Calculated properties

DFT (PBEsol) gives the (11-20) surface of Cu2SeBr (R3m) (3.9 Å film) a density of states within about 0.2 eV of the Fermi level of 0.954 states/eV per atom.

DFT (PBE) predicts that tetragonal SrSi<sub>2</sub> has a density of states within about 0.4 eV of the Fermi level of 0.306 states/eV per atom.

When GeS (Pnma) is measured, the electron affinity is 4.11 eV (photoemission ionisation energy minus band gap). HSE06@PBE gives a sheet of orthorhombic GeS (Pnma) (2 layers) an electron affinity of 3.21 eV.

DFT (PBEsol) predicts that L10 NiCo has a lattice constant a of 2.422 Å, a lattice constant c of 3.535 Å, a density of 9.418 g/cm³, a mean distance to the nearest neighbour of 2.422 Å and a shortest distance between two atoms of 2.422 Å.

DFT (PBE) predicts that Li substituting for Zn (site 2 of 5) in Zn5S4Se (R3m) (5% Li) (remark: doubtful: the moment doesn't fit the electron count, so bands are partly filled on this k-mesh) has a theoretical widest gap near the Fermi level of 1.562 eV and a theoretical gap between filled and empty levels of 0.000 eV.

MACE-MPA-0 (machine-learned potential) predicts that VTl<sub>3</sub>Se<sub>3</sub>S (R3m, #160) has an energy of formation of -0.57 eV/atom.

DFT (PBE) gives a neutral C-site vacancy (next to 1 Ga and 3 Nb) in NbGaC<sub>2</sub> (P6<sub>3</sub>mc, #186) (32-atom host supercell) a mean outward shift of the defect site's first shell of neighbours of -0.008 Å and a largest shift of a host atom of 0.166 Å.

hybrid DFT (HSE06) predicts that SiGe<sub>3</sub>N<sub>4</sub>O<sub>2</sub> (P1, #1) has a theoretical band gap of 4.89 eV.

DFT (PBE) gives B2 AlRu (Pm-3m, #221) a density of states within about 0.2 eV of the Fermi level of 0.805 states/eV per atom and a mean Fermi velocity of 5.485 10⁵ m/s.

DFT (PBE) gives ordered Zr<sub>0.25</sub>Ti<sub>0.75</sub>Si<sub>2</sub> (Cm, #8) a density of states within about 0.4 eV of the Fermi level of 0.280 states/eV per atom.

As measured, InAs (F-43m) has a bulk modulus of 61 GPa. DFT (PBE) gives zinc blende InAs (F-43m, #216) a bulk modulus of 48 GPa.

DFT (r2SCAN) predicts that a S substitutional on N in rock salt HfN (1/16 substitution) has a density of states within about 0.4 eV of the Fermi level of 0.291 states/eV per atom.

DFT (LDA) predicts that neutral Mo on the W site in ordered W<sub>0.5</sub>Mo<sub>0.5</sub>O<sub>3</sub> (P4mm, #99) (supercell size: 32 atoms, reference: pure elements) (remark: doubtful: it includes the strain energy of another functional's geometry) has a defect formation energy of 1.02 eV.

HSE06+D3(BJ) gives an O substitutional on Cl in ordered CsCl<sub>0.5</sub>Br<sub>0.5</sub> (P4/mmm, #123) (1/8 substitution) a theoretical gap between filled and empty levels of 3.594 eV, a net spin moment of the cell of 1 μB and a largest spin moment on one atom of 0.720 μB.

In the lab, bulk YN (Fm-3m) shows a smallest direct gap of 1.45 eV (powder, optical absorption edge). hybrid DFT (HSE06) predicts that the (110) surface of rock-salt YN (Fm-3m) (10.3 Å film) has a theoretical smallest direct gap of 1.555 eV.

r²SCAN+D3(BJ) gives a sheet of BiTeI (P3m1, #156) (2L) a cleavage energy of 0.26 J/m2.

PET-OMat-S (machine-learned potential) gives PdNi<sub>2</sub>Sb<sub>4</sub> (C2/m, #12) an energy of formation of -0.21 eV/atom.

DFT (PBE) gives SiGe<sub>2</sub>N<sub>4</sub> (I-42d, #122) a volume of 11.0 Å³/atom.

hybrid DFT (HSE06) predicts that the (11-20) surface of CuPt-ordered InGaAs2 (R3m) (12.5 Å film) has an ionization energy of 5.26 eV.

DFT (PBEsol) predicts that a neutral native O interstitial in ZrHfSi<sub>2</sub>O<sub>8</sub> (I-4m2, #119) (36-atom host supercell) has a theoretical widest gap near the Fermi level of 3.609 eV and a theoretical gap between filled and empty levels of 3.609 eV.

DFT (PBE) gives SnSiO4 (Cmmm) a theoretical band gap of 2.53 eV.

DFT (PBEsol) gives a (010) film of ordered Sn<sub>0.5</sub>Ge<sub>0.5</sub>O<sub>2</sub> (~7 Å thick, indexed on the ordered crystal's axes, outermost O replaced by S) a work function of 5.62 eV.

DFT (PBEsol) predicts that Zr<sub>2</sub>Hf<sub>4</sub>C<sub>5</sub>N (Cm, #8) has a volume of 12.3 Å³/atom.

Measurements on SiO2 (amorphous) find an electron affinity of 0.9 eV (300 K, approximate). DFT (r2SCAN) predicts that the alpha-quartz SiO<sub>2</sub> (0001) surface (P3<sub>2</sub>21, #154) (10.9 Å slab) has an electron affinity of 4.24 eV.